How well do first-principles methods describe C40H24S2 (P-1)?

Volume: measured: 10.57 Å³/atom (200 K, diffraction) | calculated: r²SCAN+rVV10 10.02 Å³/atom; rVV10 10.1 Å³/atom